formula  space group  case  experiment  method  volume per atom [Å³/atom]
LiAuC2  P-6m2  -  -  DFT-HSE06  16.7
CsRbCaH4  I4mm  -  -  DFT-PBEsol  21.5
RbMgZnBO3Br2  R3  -  -  DFT-HSE06  24.1
Co4Cu5  I4/mmm  -  -  DFT-HSE06  12.3
ZnNiP  P4/nmm  -  -  DFT-HSE06  13.1
Ca2PdCu  Fm-3m  -  -  revTPSS  21.5
SiBr2Cl  C2/m  at 2 GPa  -  rVV10  27.7
Ta2O5  Pmmn  -  Ta2O5 (Pmmm): volume 12.73 Å³/atom (diffraction)  r2SCAN+rVV10  13.7